crystal  space group  theory  cell volume per atom [Å³/atom]  expt.
monoclinic NaMoF6  C2/m  r2SCAN+U  16.6  NaMoF6 (Fm-3m): volume 17.19 Å³/atom (diffraction)
tetragonal ThSi2N4  I-4  r2SCAN  13.1  -
RbPt3Bi2  I4/mmm  r2SCAN+rVV10  27.3  -
orthorhombic RaCa2F6  Immm  HSE06  16.2  -
rhombohedral PbInNbS2  R3m  r2SCAN  23.1  -
LiIO3  P63  r2SCAN  13.3  volume 13.44 Å³/atom (diffraction)
cubic LiMgHg2  Fm-3m  r2SCAN  19.4  -
triclinic CuMg2TaO5  P1  r2SCAN  11.3  -
cubic ZrAuTl  F-43m  r2SCAN  23.1  -
orthorhombic BeSiP2  Pna21  r2SCAN  16.7  -
trigonal CdIn2Cl6  P312  r2SCAN+rVV10  29.1  -
rhombohedral Mg4As2Te  R-3m  r2SCAN+rVV10  22.4  -
orthorhombic SrZn5  Pnma  r2SCAN  18.7  volume 19.59 Å³/atom (diffraction)
NaCdSb  Pnma  r2SCAN  26.9  -
orthorhombic BaCa2Bi2  Pnma  r2SCAN+rVV10  35.2  -
orthorhombic BaIn2Te4  Cccm  r2SCAN+rVV10  37.8  -
rhombohedral LiMn2FeO6  R3  r2SCAN+U  9.4  -
orthorhombic Li2Pt2H3  Cmmm  r2SCAN  9.1  -
Na2SO4  P-3m1  r2SCAN+rVV10  12.0  Na2SO4 (Cmcm): volume 12.57 Å³/atom (diffraction)
hexagonal dihafnium selenide  P63/mmc  r2SCAN  20.9  -
trigonal Nb2NS2  P-3m1  optB86b-vdW  15.9  -
TlAsTe2  R-3m  r2SCAN  31.0  -
AcBiBr  Cmcm  r2SCAN+rVV10  35.9  -
rhombohedral RaPtF6  R-3  r2SCAN  15.0  -